C18H12Br4 in P-1 (+1.2% biaxial strain in the (001) plane) was studied in HSE06+D3, where its cell parameter a equals 7.420 Å, its cell parameter along the b axis equals 7.626 Å, its c lattice constant equals 8.971 Å, its density equals 1.998 g/cc, its ⟨d_NN⟩ equals 1.232 Å and its shortest H–X distance (X in the first shell) equals 1.080 Å.
Within rev-vdW-DF2, Mo2VTe6 in C2/m is found to have a cell parameter a of 17.47 Å, a cell parameter along the b axis of 3.452 Å, a c lattice constant of 8.106 Å, a density of 7.203 g/cc, a ⟨d_NN⟩ of 2.709 Å and a ∠(a, c) of the conventional cell of 108.0 deg.
Within r2SCAN+D3(BJ), C9H5N in P-1 (at 0.5 GPa) is found to have a cell parameter a of 3.685 Å, a cell parameter along the b axis of 8.656 Å, a c lattice constant of 10.13 Å, a density of 1.360 g/cc, a ⟨d_NN⟩ of 1.147 Å and a shortest N–X distance (X in the first shell) of 1.336 Å.
TbPt2Si2 in I4/mmm was studied in PBEsol, where its cell parameter a equals 4.122 Å, its c lattice constant equals 9.887 Å, its density equals 11.97 g/cc and its ⟨d_NN⟩ equals 2.530 Å.
Pb2Sn2MgS5 in R3m was studied in r²SCAN, where its cell parameter a equals 4.061 Å, its c lattice constant equals 50.48 Å, its density equals 5.779 g/cc and its ⟨d_NN⟩ equals 2.848 Å.
CuNCO in Cm (+1.2% uniaxial strain along [010]) was studied in r²SCAN, where its cell parameter a equals 6.619 Å, its cell parameter along the b axis equals 11.59 Å, its c lattice constant equals 5.557 Å, its density equals 3.290 g/cc, its ⟨d_NN⟩ equals 1.370 Å and its shortest O–X distance (X in the first shell) equals 1.177 Å.
CdHg3S2TeSe in Amm2 was studied in r²SCAN, where its cell parameter a equals 4.353 Å, its cell parameter along the b axis equals 8.703 Å, its c lattice constant equals 12.30 Å, its density equals 7.016 g/cc and its ⟨d_NN⟩ equals 2.620 Å.
La3NbO7 in Cmcm (+0.8% uniaxial strain along [010]) was studied in HSE06, where its cell parameter a equals 11.10 Å, its cell parameter along the b axis equals 7.633 Å, its c lattice constant equals 7.761 Å, its density equals 6.281 g/cc, its ⟨d_NN⟩ equals 2.153 Å and its shortest Nb–X distance (X in the first shell) equals 1.982 Å. In the lab, La3NbO7 (Cmcm) shows a = 11.167, b = 7.629, c = 7.753 Å (diffraction, on the paper's own axes).